According to PBEsol, orthorhombic ordered Hf₀.₅Ti₀.₅Nb₂ [Amm2, no. 38] (superlattice with 1/1 periodicity) has an electronic density of states near the Fermi level (within about 0.4 eV) of 1.445 states/eV per atom. According to MS1, triclinic Ag₂AsSe₄Sn [P1, no. 1] has an electronic density of states near the Fermi level (within about 0.4 eV) of 0.374 states/eV per atom. According to HSEsol, Ba4GeP [P4/mmm] has a calculated bandgap of 0.00 eV. At the PBEsol level, orthorhombic Cd₂GeN₄Si [P222₁, no. 17] (superlattice with 2/2 periodicity) shows a mean atomic volume of 12.4 Å³ per atom. According to PET-OMAD-S (machine-learned potential), tetragonal Ge₂HfTi₂Zr [P4mm, no. 99] (superlattice with 1/1 periodicity) has a ΔEf of -0.79 eV atom⁻¹. At the PBEsol level, orthorhombic AgNi [Cmmm, no. 65] shows a ΔEf of 0.18 eV atom⁻¹. At the r2SCAN level, monoclinic AgPtRh [P2/m, no. 10] (superlattice with 1/1 periodicity) shows a mean atomic volume of 15.3 Å³ per atom. At the r2SCAN level, orthorhombic SbSn [Pmna, no. 53] (superlattice with 2/2 periodicity) shows a mean atomic volume of 28.4 Å³ per atom. When SbSn (Fm-3m) is measured, the volume is 28.79 Å³/atom (diffraction). According to r2SCAN, tetragonal FeTa₂V [P4/mmm, no. 123] (remark: doubtful) has a mean atomic volume of 15.0 Å³ per atom. At the PBEsol level, tetragonal Mn₂V [I4/mmm, no. 139] shows a ΔEf of -0.14 eV atom⁻¹. According to PBEsol, orthorhombic Au₃Mg₂Pd₃ [Pmm2, no. 25] (superlattice with 1/1 periodicity) has a ΔEf of -0.47 eV atom⁻¹. At the PBE0 level, tetragonal As₂AuBa₄Cu [P4/nmm, no. 129] (superlattice with 2/2 periodicity) shows a calculated bandgap of 1.37 eV. According to HSE06, cubic Co₄HfZn [F4̄3m, no. 216] has a calculated bandgap of 0.00 eV. At the LDA level, zeta-C₃Nb₄ shows a mean atomic volume of 12.0 Å³ per atom. At the r²SCAN+D3(BJ) level, tetragonal NbSTa [P4mm, no. 99] (superlattice with 1/1 periodicity) shows a ΔEf of -0.79 eV atom⁻¹. According to HSE06+BSE, monoclinic Ba₂MoO₈W [P2/c, no. 13] (superlattice with 2/2 periodicity) has a lowest direct exciton binding energy of 2.073 eV, an EX (lowest bright state) of 4.499 eV and a n at 589 nm including e–h interaction of 1.949. According to HSE06, monoclinic CdMgNSc [P2/m, no. 10] (superlattice with 3/3 periodicity) has a mean atomic volume of 18.1 Å³ per atom. According to WC, orthorhombic ordered NbSe₀.₅S₀.₅ [Pmm2, no. 25] (superlattice with 1/1 periodicity) has an electronic density of states near the Fermi level (within about 0.4 eV) of 0.619 states/eV per atom. At the SG4 level, 6R-S₂Ta [R3m, no. 160] shows an electronic density of states near the Fermi level (within about 0.4 eV) of 0.510 states/eV per atom. At the PBEsol level, 1T-LiS₂Ti [P3̄m1, no. 164] shows a ΔEf of -1.53 eV atom⁻¹. According to SCAN, tetragonal CrMn₂Ti₂W [P4mm, no. 99] (superlattice with 1/1 periodicity) has an electronic density of states near the Fermi level (within about 0.4 eV) of 0.572 states/eV per atom. At the PBEsol level, cubic ordered Zr₀.₅Ti₀.₅Ir₃ [Fm3̄m, no. 225] (superlattice with 1/1 periodicity) shows an electronic density of states near the Fermi level (within about 0.4 eV) of 0.729 states/eV per atom. At the r²SCAN+D3(BJ) level, a 2D form of NiTe shows a ΔEf of -0.04 eV atom⁻¹. According to SevenNet-0 (machine-learned potential), tetragonal NbO₈TaY₂ [I4̄, no. 82] (superlattice with 1/1 periodicity) has a max. Γ phonon freq. (computed cell) of 781.4 cm-1.